{"compound": "Al2Fe4NbTa", "space_group": "R-3m, no. 166", "method": "optB88-vdW", "remark": "doubtful: the gap is so narrow that the bands may be inverted", "hole eff. mass (directional harmonic avg.) [m₀]": 0.506}
{"compound": "MoSeTe", "space_group": "P63mc, no. 186", "system": "isolated sheet, 1 layer", "method": "HSE06@PBE", "calculated Eg (direct) [eV]": 1.898}
{"compound": "Sn2GeSeTe2", "space_group": "P3m1, no. 156", "method": "PBEsol", "lattice parameter a [angstrom]": 4.256, "lattice parameter c [angstrom]": 10.61}
{"compound": "(11-20) ordered Cd0.5Zn0.5O surface", "space_group": "P3m1, no. 156", "system": "10.1 Å film", "method": "HSE03", "valence band maximum below the vacuum level [eV]": 6.45}
{"compound": "(001) HfO2 surface", "space_group": "Pbca, no. 61", "system": "10.1 Å film", "method": "vdW-DF-cx", "E_vac − E_CBM [eV]": 3.85, "expt.": "HfO2 (phase not stated): electron affinity 2.5 eV"}
{"compound": "ordered In0.4Ga0.6N", "space_group": "Cm, no. 8", "system": "neutral N vacancy (site 2 of 5), 30-atom cell", "method": "r²SCAN", "calculated largest eigenvalue gap in the neighborhood of the Fermi level [eV]": 0.913, "calculated HOMO-LUMO energy gap ΔEHL [eV]": 0.000, "expt.": "In0.4Ga0.6N (alloy, P63mc): band gap 2.05 eV (film, optical transmission)"}
{"compound": "AlBa2Sb", "system": "thin film exposing the (010) face, about 10 Å thick (on the ordered crystal's own axes)", "method": "PBE", "calculated band gap [eV]": 0.00}
{"compound": "CuTe", "system": "isolated sheet", "method": "rSCAN", "density of states within about 0.4 eV of the Fermi energy [states/eV per atom]": 0.352}
{"compound": "InAl2P3", "space_group": "Cmc21", "system": "(100) surface, 17.9 Å film", "method": "PBE", "E_vac − E_CBM [eV]": 3.93}
{"compound": "Al2CuSiN4", "space_group": "P-6m2, no. 187", "method": "PBE", "density of states within about 0.2 eV of the Fermi energy [states/eV per atom]": 0.182}
{"compound": "InTe", "space_group": "I4/mcm, no. 140", "method": "PBEsol", "bulk elastic modulus [GPa]": 28, "expt.": "bulk modulus 28.7 GPa (high-pressure diffraction)"}
{"compound": "AlInAsSb", "space_group": "Pmm2, no. 25", "system": "neutral antisite As on the In sublattice, 32-atom cell, from the pure elements", "method": "PBEsol+D3", "remark": "doubtful: it includes the strain energy of another functional's geometry", "formation energy E_f [eV]": 1.36}
{"compound": "(100) Ga3P2As surface", "space_group": "I-4m2, no. 119", "system": "7.8 Å film", "method": "MS2", "calculated Eg (direct) [eV]": 1.865}
{"compound": "(110) PdCoFe2 surface", "space_group": "P4/mmm, no. 123", "system": "7.6 Å film", "method": "PBEsol", "net magnetic moment μ [μ_B/atom]": 1.98}
{"compound": "Ni6Ca2P5", "space_group": "I4/mmm, no. 139", "system": "As atom occupying a P lattice site (site 1 of 3), 20% As", "method": "revTPSS", "density of states within about 0.4 eV of the Fermi energy [states/eV per atom]": 0.566}
{"compound": "ZrHfSi2O8", "space_group": "I-4m2, no. 119", "system": "neutral Si vacancy (site 1 of 2), 36-atom cell", "method": "PBE", "average outward relaxation of the first-neighbor shell around the defect [angstrom]": 0.073, "largest displacement magnitude among host-lattice atoms [angstrom]": 0.106}